Computed values

Compound; Space group; Case; experimental value; Functional; Volume per atom [Å³ per atom]
Al2RhRu3Ti2; #119; -; -; AM05; 13.6
HfCs2Cl4Br2; #12; -; -; vdW-DF3-opt1; 30.6
GeSc2Te4; #166; under biaxial strain of +1.5% in the (0001) plane; -; LDA; 27.7
wurtzite ZnS; -; -; volume 19.81 Å³/atom (diffraction); r²SCAN; 19.6
ordered Mg0.5Hg0.5S0.25Te0.75; #25; -; -; r2SCAN+D4+SOC; 31.2
In2GaNaBr6; #148; -; -; GGA-PBEsol; 30.0
InRhIrTa; #119; -; -; HSE12s; 15.9
Ba2ScO3F; P4/nmm; -1.6% uniaxial strain along [001]; -; HSE; 16.6
MnCrNb2; #225; ε_[001] = +1%, uniaxial; -; LDA; 13.8
GaSb; -; under biaxial strain of +2.4% in the (111) plane; -; r2SCAN+rVV10; 29.6
CaSrSb; #139; 2 GPa; -; r²SCAN; 32.8
SbInO3; #62; -; -; r²SCAN; 13.5